Crystal  Symmetry  Case  Functional  Remark  Result  experiment
NbC  R3m  -  rev-vdW-DF2  -  V/N 12.9 A^3/atom  NbC (Fm-3m): volume 11.16 Å³/atom (diffraction)
Pb2ZrTiO6  P4mm  -  HSE06 hybrid DFT  -  calculated band gap 3.76 eV  -
In3GaAlSb5  R3m  -  MACE-MPA-0+D3(BJ) (machine-learned potential)  -  elastic constant C44 16.57 GPa; Hill-averaged Poisson ratio 0.320; hardness (Vickers, empirical estimate) 2.949 GPa; aggregate compressional wave velocity V_P 3.696 km/s; polycrystalline transverse sound velocity 1.902 km/s; Debye temperature from elastic wave velocities 199.1 K  -
RuNi2Ge  Fm-3m  on the lattice of RuNi2Cd  vdW-DF  -  net magnetic moment μ 0.40 Bohr magnetons per atom  -
Ga₆Al₂TeSe₇  P3m1  biaxially strained by +0.5% in the (10-10) plane  DFT-LDA  -  electron effective mass m* 0.12 m₀  -
CuGaSiO₄  C2/m  -  HSE06 hybrid DFT  -  calculated band gap 1.51 eV  -
Sc₃BiO₆  R3  uniaxial strain ∥ [0001]: +1.5%, transverse dimensions constant  HSE06 hybrid DFT  -  calculated band gap 4.26 eV  -
HfSnNbS₆  P3m1  -  PBE+D3(BJ)  -  ρ 5.181 g/cm^3; avg. NN distance r_NN 2.526 Å; lattice parameter a 3.534 Å; length of lattice vector c 17.26 Å; average Sn-site bond length (6 nearest neighbors) 2.547 Å  -
Hf₂Zr₂C₃As  R-3m  -  GGA-PBEsol  -  heat of formation -1.00 eV atom⁻¹  -
Pd₃Fe  C2/m  -  PET-OMat-S (machine-learned potential)  -  isotropic shear modulus μ (Hill approximation) 72.94 GPa; VRH-averaged elastic modulus E 186.3 GPa; Hill-averaged Poisson ratio 0.277; aggregate compressional wave velocity V_P 4.617 km/s; polycrystalline transverse sound velocity 2.564 km/s; Debye temperature from elastic wave velocities 352.5 K  -
Sn4SSeTe6  P3m1  on the lattice of Mo4SSeTe6  GGA-PBEsol  -  density of states within about 0.4 eV of the Fermi energy 0.596 states/eV per atom  -
AuAg₂Cd  Fm-3m  -  vdW-DF-cx  -  V/N 17.5 A^3/atom  -
Nb₂Si  Fm-3m  -  rev-vdW-DF2  -  density of states within about 0.2 eV of the Fermi energy 0.746 states/eV per atom; avg. Fermi velocity v_F 5.189 10⁵ m/s  -
Pd₂Si  P6₃/mmc  -  revTPSS  doubtful: it includes the strain energy of another functional's geometry  heat of formation -0.58 eV atom⁻¹  Pd2Si (P-62m): formation enthalpy -240.2 kJ/mol
IrCo₇  P-6m2  -  GGA-PBEsol  -  heat of formation 0.06 eV atom⁻¹  -
beta-Bi₂Pd  -  -3.6% strain applied along the [110] axis  PBE+D3(BJ)  -  mean strain normal to the load axis 1.501 %  -
BaB₃C₅  Amm2  -  SevenNet-l3i5 (machine-learned potential)  -  lowest optical phonon frequency at Γ (imaginary shown as negative) 84.83 1/cm  -
NbBi  I4₁md  biaxially strained by +0.8% in the (001) plane  PET-MAD-S 1.6 (machine-learned potential)  -  lowest optical phonon frequency at Γ (imaginary shown as negative) 93.59 1/cm  -
YLuTa2O8  P2  +3% biaxial strain in the (001) plane, other dimensions held  GGA-PBEsol  -  electron effective mass m* 2.10 m₀  -
Co₂CrFe₃O₈  R-3m  +1.5% equibiaxial strain in (0001), other strain components zero  rigid-ion Morse (force field)  -  strain-induced change in total energy 5.847 meV per atom; average in-plane stress (σ_xx + σ_yy)/2 (tensile > 0) 5.828 GPa  -
FeMoPAs  P3m1  -  MACE-MPA-0 (machine-learned potential)  -  elastic constant C44 168.4 GPa; Hill-averaged Poisson ratio 0.287; aggregate compressional wave velocity V_P 6.345 km/s; polycrystalline transverse sound velocity 3.469 km/s; Debye temperature from elastic wave velocities 478.6 K  -
ordered Si₀.₅Ge₂.₅N₄  Cc  biaxially strained by -0.8% in the (001) plane  GGA-PBEsol  -  electron effective mass m* 0.30 m₀  -
α-AgGaO2  R-3m  -  optB88-vdW  -  V/N 12.6 A^3/atom  AgGaO2 (Pna21): volume 13.59 Å³/atom (293 K, diffraction)
L12 TaIr3  Pm-3m  +1.5% biaxial strain in the (001) plane  CHGNet 0.3.0 (machine-learned potential)  without LO-TO splitting  highest optical phonon frequency at Γ 100 1/cm  -
PbCd₂S₃  Cc  uniaxial strain ∥ [010]: -3.6%, transverse dimensions constant  HSE06@PBE  -  calculated band gap 2.45 eV  -
HfZrS₃Se  P3m1  -  r2SCAN+rVV10  -  lowest optical phonon frequency at Γ (imaginary shown as negative) 24.71 1/cm  -
tetragonal SrTiO3  I4/mcm  +1% uniaxial strain along [001]  rigid-ion Morse (force field)  doubtful: the result may have an error that comes from the set-up or the analysis; without LO-TO splitting  highest optical phonon frequency at Γ 690 1/cm  unstrained SrTiO3 (cubic perovskite, Pm-3m): highest zone-centre phonon 546.1 cm⁻¹ (single crystal, 300 K, FTIR reflectivity)
L10 NiCu  -  -  SevenNet-l3i5 (machine-learned potential)  without LO-TO splitting  highest optical phonon frequency at Γ 264 1/cm  -
B1 YAs  -  -  GGA-PBEsol  -  V/N 23.8 A^3/atom  volume 24.21 Å³/atom (diffraction)
Cd₂Hg₂Se₃Te  Pm  -  Stillinger-Weber (force field)  without LO-TO splitting  highest optical phonon frequency at Γ 245 1/cm  -
NiO  Fm-3m  biaxially strained by +1.2% in the (001) plane  PBE+U  not the ground state; doubtful  net magnetic moment μ 1.00 Bohr magnetons per atom  -
YAlSe₃  R32  -  GGA-PBEsol  -  V/N 24.2 A^3/atom  -